DFT results

formula, space group, method, bulk modulus K [GPa], experiment
CaAg2Zn3, #191, PBEsol, 79, -
Ga2BiTe, #141, r2SCAN+rVV10, 56, -
Sr2CaUO6, P21/c, r2SCAN, 110, -
α-GaPO4, P3121, r2SCAN, 42, -
GdNiO2, #11, r2SCAN, 123, -
LiNb7O12, P21/c, r2SCAN, 154, -
CuGaSnSe4, #82, r2SCAN+rVV10, 43, -
YZrIn6, #123, r2SCAN, 70, -
YAsTe, #62, r2SCAN+rVV10, 72, -
Sc2BC2, #139, PBEsol, 148, -
Zr3C2, #12, r2SCAN, 170, -
alpha-Y, -, r2SCAN, 41, bulk modulus = 41.2 GPa (CRC Handbook value)